Computed values

SnAg$_8$ in I4/mmm, (001) facet, 8.1 Å thick film / r2SCAN+SOC (remark: doubtful) / workfunction: 4.4 eV
PdBaSb$_2$ in P2$_1$/m, neutral interstitial B atom, 32-atom host supercell, chemical potentials taken from the elemental phases / HSE (remark: doubtful: it includes the strain energy of another functional's geometry) / formation enthalpy: 3.1 eV
PbMgSSe in P$\bar{6}$m2, (11$\bar{2}$0) facet, 10.0 Å thick film / r²SCAN / surface energy per unit area: 0.4 J m⁻²
AlLuB$_2$O$_6$ in R$\bar{3}$, Cd-on-Al substitution, 1-in-4 replacement / PET-OMat-S (machine-learned potential) / ΔE$_{sub}$: 6.5 eV
Zn$_8$Mg$_2$Se$_8$TeS in C2 / HSE / heat of formation: -0.9 eV atom⁻¹
Sr$_2$GeO$_4$ in I4/mmm / HSE / cell parameter a: 5.424 Å / lattice parameter b: 5.425 Å / cell length c: 12.34 Å / ρ$_{calc}$: 5.703 g/cm^3 / mean nearest-neighbor separation: 2.073 Å / average distance between Sr and its 9 nearest neighbours: 2.647 Å
Hg$_5$Se$_3$Te$_2$ in Imm2 / HSE / calculated electronic band gap: 0.0 eV
CdHg3S2Te2 in Amm2 / HISS+SOC / calculated largest spacing between adjacent energy levels near the Fermi level: 0.299 eV / calculated occupied-unoccupied gap: 0.299 eV
Ag$_6$AuPd in P$\bar{6}$m2, Cu-on-Au substitution, 1-in-6 replacement / HSE / ΔE$_{sub}$: 0.4 eV
stannite-type CuMn2InSe4 in I-42m, neutral Mn vacancy, 32-atom cell, from the pure elements / MACE-MPA-0 (machine-learned potential) / formation enthalpy: 0.8 eV
CuAg$_3$, (110)-cut slab, around 8 Å thick, {100} surface in the parent cubic setting / HSE12s (remark: doubtful) / electronic density of states near the Fermi level (within about 0.2 eV): 0.300 states/eV per atom
Ni$_3$Ge$_2$ in R$\bar{3}$m, (10$\bar{1}$1) facet, 8.3 Å thick film / HISS / electronic density of states near the Fermi level (within about 0.2 eV): 0.357 states/eV per atom
ST12 Ge, (100) facet, slab thickness 11.9 Å, H-passivated / LAK / ionization energy: 5.1 eV
LaB$_8$ in P6/mmm / MS2 / heat of formation: 0.5 eV atom⁻¹
FeScC$_2$ in P4/nmm, Ni-on-Fe substitution, 1-in-8 replacement / GGA-PBEsol / cell parameter a: 3.316 Å / cell length c: 7.210 Å / mean distance between the dopant and its 4 nearest neighbours: 2.044 Å / volume change per atom: 0.030 %
Na$_5$SbO$_5$ in C2/m / N12 / V/N: 13 A^3/atom
WNb$_2$S$_4$Se$_2$ in Cm, ultrathin sheet, 1-layer / rVV10 (remark: doubtful) / workfunction: 6.0 eV
GaInAsSb in P222$_1$, (110) facet, 8.6 Å thick film / r²SCAN / ionization energy: 4.9 eV
ZnBeS$_2$ in Pmn2$_1$, (010) facet, 14.5 Å thick film / HSE12s / calculated minimum direct band gap: 4.042 eV
Al$_2$Ga$_3$ScN$_6$ in P$\bar{4}$m2, neutral Ga on the Al site, 48-atom host supercell, chemical potentials taken from the elemental phases / r2SCAN+rVV10 / formation enthalpy: 1.9 eV
Ruddlesden–Popper Sr3Ti2O7 in I4/mmm, Zr substituting for Ti, 1 in 8 / GW (G₀W₀@HSE06) / calculated largest spacing between adjacent energy levels near the Fermi level: 3.865 eV / calculated occupied-unoccupied gap: 3.865 eV [observed: undoped Sr3Ti2O7 (I4/mmm): band gap 3.44 eV (powder, 295 K, diffuse reflectance)]
ZrPt2Ag in I4/mmm, Ir substituting for Pt, 1 in 16 / HSE / electronic density of states near the Fermi level (within about 0.4 eV): 0.308 states/eV per atom
Al$_4$SrBaO$_8$ in Imm2 / r²SCAN / cell parameter a: 8.350 Å / lattice parameter b: 9.114 Å / cell length c: 5.086 Å
Al$_2$Zn$_3$Pd$_2$ in C2/m, (100) facet, 8.7 Å thick film / BLYP / electronic density of states near the Fermi level (within about 0.2 eV): 0.362 states/eV per atom
Nb$_2$ZrK$_3$O$_9$ in P$\bar{3}$m1, Sb-on-Nb substitution, 1-in-6 replacement / r²SCAN / cell parameter a: 5.734 Å / cell length c: 7.029 Å / mean distance between the dopant and its 6 nearest neighbours: 1.988 Å / volume change per atom: -0.265 %
Hg$_6$CdBeSe$_8$ in P$\bar{4}$2m, neutral Se vacancy (next to 1 Be), 32-atom simulation cell / GW (G₀W₀@PBEsol) / calculated largest spacing between adjacent energy levels near the Fermi level: 0.738 eV / calculated occupied-unoccupied gap: 0.738 eV
GdCu2Si2 in I4/mmm, (100) surface, 5.9 Å film / r²SCAN / magnetic moment per atom: 1.5 Bohr magnetons per atom
AgYSeTe in Cmm2, neutral Ag vacancy, 32-atom simulation cell / HSE / calculated largest spacing between adjacent energy levels near the Fermi level: 1.313 eV / calculated occupied-unoccupied gap: 0.000 eV
VZnO$_3$ in Cmcm / r²SCAN / heat of formation: -2.2 eV atom⁻¹
bridgmanite (MgSiO$_3$), Cd-on-Mg substitution, 1-in-8 replacement / CAM-B3LYP / calculated largest spacing between adjacent energy levels near the Fermi level: 10.81 eV / calculated occupied-unoccupied gap: 10.81 eV [observed: undoped MgSiO3 (enstatite, Pbca): band gap 8.8 eV (300 K, normal-incidence specular reflectance)]
Sr2SnO4 in P42/ncm, Ge substituting for O (site 1 of 3), 1 in 16 / GGA-PBEsol (remark: doubtful) / total spin magnetic moment of the cell: 0.375 Bohr magnetons / largest atomic spin magnetic moment: 0.200 Bohr magnetons
Nb$_8$Ta in I4/mmm, (100) facet, 19.6 Å thick film / r²SCAN / electronic density of states near the Fermi level (within about 0.2 eV): 1.190 states/eV per atom